DFT results

formula & symmetry & case & experiment & method & remark & result \\
\hline
hexagonal gallium suboxide & P6$_{3}$mc, hexagonal & - & - & MS-PBEl & - & DOS near E$_{F}$ (about ±0.2 eV) 0.133 states/eV per atom \\
rhombohedral Sn$_{5}$SSe$_{3}$Te & R3m, rhombohedral & +1.5% uniaxial deformation along [0001] & - & SG4 & without LO-TO splitting & maximum zone-center phonon frequency (no LO-TO splitting) 199 1/cm \\
MgScTi & P3m1 & - & - & HSE12 & - & DOS near E$_{F}$ (about ±0.2 eV) 0.558 states/eV per atom; ⟨v$_{F}$⟩ 2.790 10⁵ m/s; G$_{VRH}$ 44.16 GPa; Hill Young's modulus E$_{H}$ 107.9 GPa; C11 139.9 GPa; C12 43.03 GPa \\
monoclinic HfTi$_{5}$Mo$_{2}$Ga$_{4}$ & C2/m, monoclinic & biaxially strained by +0.8% in the (001) plane & - & r2SCAN meta-GGA & - & volume 16.2 Å^3/atom \\
SbAsOS2 & Cmc21 & - & - & r²SCAN+D3(BJ) & - & ΔE$_{f}$ -0.52 eV atom⁻¹ \\
LiAlSnPbO6 & R3 & - & - & r²SCAN-L & - & volume 11.2 Å^3/atom \\
rhombohedral CuNiSn$_{4}$ & R-3m, rhombohedral & - & - & RPA@r²SCAN & - & ΔE$_{f}$ -0.07 eV atom⁻¹ \\
anatase titanium dioxide & - & - & volume 11.37 Å³/atom (298 K, diffraction) & HSE06+D3(BJ) & - & volume 11.1 Å^3/atom \\
cubic Ti$_{4}$Ir$_{3}$PtGe$_{4}$ & P-43m, cubic & - & - & MN12-L & - & DOS near E$_{F}$ (about ±0.4 eV) 0.967 states/eV per atom \\
alpha-tin monosulfide & Pnma, orthorhombic & biaxially strained by +3% in the (100) plane & unstrained SnS (Pnma): volume 24.19 Å³/atom (diffraction) & GGA-PBEsol & doubtful: it relaxed to a cell whose proportions differ from the given one's by over 8% & volume 24.3 Å^3/atom \\
fluorite-type strontium bromide & - & - & - & HSE06+D3 & - & lowest zone-center optical phonon frequency (negative if imaginary) 104.9 1/cm \\
tetragonal YCuGa$_{5}$ & P4/mmm, tetragonal & - & - & MS2 & - & DOS near E$_{F}$ (about ±0.2 eV) 0.379 states/eV per atom \\